Computed values

Pb1 S1 Te1 Zn1 (space group I-4m2) (at the lattice parameters of PbCdSTe) was studied in HSE06 (remark: doubtful), where its calculated bandgap energy equals 0.26 eV.
Hg5 Mg1 S3 Te3 (space group P3m1) was studied in PBEsol, where its bulk modulus K equals 47 GPa.
Al5 Ga1 N5 Sb1 (space group P3m1) was studied in rev-vdW-DF2, where its volume equals 13.3 Å^3/atom.
Within BEEF-vdW, Cu1 Ge1 Pd2 (space group Fm-3m) is found to have an average DOS within approximately ±0.2 eV of the Fermi level of 0.514 states/eV per atom, an average electron speed at the Fermi level of 6.579 10⁵ m/s, a Hill-averaged shear modulus GH of 17.86 GPa, a polycrystalline Young's modulus (Hill) of 51.24 GPa, an elastic modulus C11 of 133.0 GPa and an elastic modulus C12 of 130.3 GPa.
Within LDA, cobalt monoaluminide (space group P213) is found to have a volume of 11.3 Å^3/atom.
Within PBEsol+DMFT, Cl6 Cu1 Rb2 V1 (space group P-3m1) is found to have a calculated bandgap energy of 0.00 eV.
RbIBr2 (space group R-3m) was studied in HSE06, where its volume equals 55.7 Å^3/atom.
Ni1 Y2 Zn1 (space group P21/m) was studied in r²SCAN, where its a-axis lattice constant equals 5.822 Å, its unit-cell parameter b equals 4.394 Å, its length of lattice vector c equals 7.306 Å, its mass per unit volume equals 5.810 g/cc, its mean NN distance equals 2.754 Å and its lattice angle β of the conventional cell equals 112.6 °.
Within r²SCAN, Ca1 Se2 Zn1 (space group I-42d) (remark: doubtful: the cell is unstable against strain in DFT) is found to have an elastic modulus C11 of 107.0 GPa, an elastic modulus C12 of 46.90 GPa, an elastic modulus C13 of 35.67 GPa, an elastic modulus C33 of 25.20 GPa and an elastic modulus C44 of 16.09 GPa.
Within evGW@r2SCAN, C1 Ge1 Si1 Sn1 (space group I212121) (under uniaxial strain of +2% in the [010] direction) is found to have a calculated bandgap energy of 0.93 eV.
Within HSE06, Hg2 Mg5 Se3 Te4 (space group R3m) is found to have a calculated smallest valence-to-conduction band gap at the same k-point of 1.249 eV.
When As1 Cu1 Se1 (Pbcn) is measured, the volume is 21.29 Å³/atom (diffraction). As1 Cu1 Se1 (space group Pbcn) was studied in PBEsol, where its volume equals 21.0 Å^3/atom.
Within LAK, HfIr2Cu (space group P4/mmm) is found to have a volume of 15.3 Å^3/atom.
Ga1 Li8 (space group I4/mmm) was studied in PBEsol (remark: without LO-TO splitting), where its ω_max(Γ) equals 348 cm^-1.
Within LDA, Ba2 Lu2 O5 (space group P4/mmm) is found to have an electron band mass of 0.66 mₑ.
Pd1 Pt1 Si2 (space group P21/m) (ε_biax = -3% in the (100) plane, all other strains zero) was studied in PBEsol, where its calculated bandgap energy equals 0.00 eV.
Within BEEF-vdW, C3 Si1 Sn4 (space group R3m) is found to have an average DOS within approximately ±0.2 eV of the Fermi level of 0.342 states/eV per atom.
ordered HgSe0.75S0.25 (space group Cm) was studied in rev-vdW-DF2, where its electron band mass equals 0.31 mₑ.
monoclinic barium bismuth oxide (space group C2/m) was studied in HSE06, where its calculated smallest valence-to-conduction band gap at the same k-point equals 2.031 eV.
B5 N2 P1 Sb2 (space group I-4m2) was studied in PET-OMAD-S (machine-learned potential), where its lowest Γ-point phonon frequency excluding acoustic modes (imaginary reported as negative) equals 70.37 cm^-1.
CoPd4In3 (space group P2/m) (-0.8% biaxial strain in the (001) plane) was studied in HSE06, where its net magnetization equals 0.00 μ_B/atom.
In4Al2N3As3 (space group P3m1) was studied in PBEsol, where its ΔHf equals -0.02 eV atom⁻¹.
Within LDA, lithium superoxide (space group Fm-3m) is found to have an average DOS within approximately ±0.2 eV of the Fermi level of 0.663 states/eV per atom, an average electron speed at the Fermi level of 6.364 10⁵ m/s and an energy relative to the Pnnm phase of 945.2 meV atom⁻¹.
AgCu5 (space group R32) was studied in PBEsol, where its volume equals 12.3 Å^3/atom.